Calculations on rhombohedral Mg2YSbO6 [R-3, No. 148] with HSE06 yield a calculated smallest direct gap of 5.779 eV and a direction-averaged hole mass m_h (harmonic mean) of 1.909 m0.
With HSE06, we obtain for monoclinic Mg4VSbAs6 [Cm, No. 8] a calculated smallest direct gap of 0.785 eV.
With r2SCAN, we obtain for cubic BeO [Pm-3n, No. 223] (at 10 GPa) a calculated smallest direct gap of 5.948 eV. Experiment gives BeO (P63mc) at ambient pressure a band gap of 10.59 eV (ground-state structure, not zinc-blende; at Γ).
With PBEsol, we obtain for RbLiGa2S4 [I-4] (+2% biaxial strain in the (100) plane) a calculated smallest direct gap of 2.294 eV.
Calculations on orthorhombic PbGe3O8 [Cmmm, No. 65] with r2SCAN yield a calculated smallest direct gap of 0.964 eV.
Calculations on α-Mg2C3 (strained +2.25% in shear between [001] and [010]) with HSE06 yield a calculated smallest direct gap of 3.521 eV.
With PBE0-1/3, we obtain for rhombohedral CdHg2Zn2Te5 [R3m, No. 160] a calculated smallest direct gap of 2.029 eV.
With r2SCAN, we obtain for tetragonal KAlSe2 [I-42d, No. 122] a calculated smallest direct gap of 3.375 eV.
Calculations on orthorhombic Cd2ZnS2Te [Imm2, No. 44] with HSE06 yield a calculated smallest direct gap of 1.423 eV.
Calculations on fluorite-type SrCl2 [Fm-3m] (-3% biaxial strain in the (001) plane) with HSE06@PBE yield a calculated smallest direct gap of 6.667 eV. Measurements on unstrained SrCl2 (Fm-3m) find a band gap of 7.5 eV (Cl K and L2).
With DSH, we obtain for monoclinic ordered Cs0.25Rb0.75Cl2 [Cm, No. 8] (with the lattice vectors of CsRb3Br8) a calculated smallest direct gap of 5.479 eV.
Calculations on Ba4Hf3SnO12 [P4/mmm] with r2SCAN-L yield a calculated smallest direct gap of 3.290 eV.
With HSE06, we obtain for RbK2ReO4 [I-4] a calculated smallest direct gap of 3.464 eV.
Calculations on RbLiGeF6 [P312] (on the lattice of CsLiGeF6) with SOGGA11 yield a calculated smallest direct gap of 5.351 eV.
Calculations on tetragonal RuIn3 [P42/mnm, No. 136] with PBEsol yield a calculated smallest direct gap of 0.589 eV.
With MS-B86bl, we obtain for orthorhombic Cs2Y2MgZnSe6 [Amm2, No. 38] a calculated smallest direct gap of 2.807 eV.
With RS-DDH, we obtain for NaBaSF [P4/nmm] (+2.4% uniaxial strain along [001]) a calculated smallest direct gap of 5.294 eV.
Calculations on monoclinic Cs2H2S [C2/c, No. 15] with evGW0@r2SCAN yield a calculated smallest direct gap of 5.168 eV.
Calculations on Fr2BaSrF6 [Fm-3m] with optB88-vdW yield a calculated smallest direct gap of 5.536 eV.
With HSE06+D3(BJ), we obtain for monoclinic C2H3CuClN [P21/m, No. 11] (with the lattice vectors of C2H3AuClN) a calculated smallest direct gap of 4.728 eV.
With LDA+U, we obtain for Cd2Mg2STe3 [P3m1] a calculated smallest direct gap of 1.021 eV.
With PBE0, we obtain for MgCd2Zn4O7 [Cm] (+0.5% biaxial strain in the (001) plane) a calculated smallest direct gap of 3.163 eV, an energy difference ΔE with respect to the unstrained lattice of 0.392 meV/atom and an average of the two in-plane principal stresses (tension taken as positive) of 1.167 GPa.
Calculations on monoclinic HfSnO4 [P21/m, No. 11] with HSE06 yield a calculated smallest direct gap of 4.467 eV.
With HSE06, we obtain for Ca2MgN2 [C2/m] a calculated smallest direct gap of 1.070 eV.
With TPSSh, we obtain for rhombohedral Cs3AuSeS [R3c, No. 161] a calculated smallest direct gap of 2.987 eV.
Calculations on orthorhombic Ga2AlN2P [Imm2, No. 44] with r2SCAN0 yield a calculated smallest direct gap of 2.097 eV.
Calculations on rock-salt BaTe with HSE06 yield a calculated smallest direct gap of 2.761 eV.
With HSE06, we obtain for trigonal Li2PbF6 [P-31m, No. 162] a calculated smallest direct gap of 5.459 eV.
Calculations on AlTaO4 [Cmmm] (on the lattice of GaTaO4) with HSE06 yield a calculated smallest direct gap of 3.488 eV.
With AM05, we obtain for hexagonal LiICl2 [P63/mmc, No. 194] a calculated smallest direct gap of 0.755 eV.
With HSE06, we obtain for rhombohedral Mg2Cd5STe6 [R3m, No. 160] a calculated smallest direct gap of 1.289 eV.
With M08-SO, we obtain for rhombohedral CdGa4Bi4Se [R3m, No. 160] (remark: doubtful: the k-points may have missed a band edge, or a crossing of bands) a calculated smallest direct gap of 0.994 eV.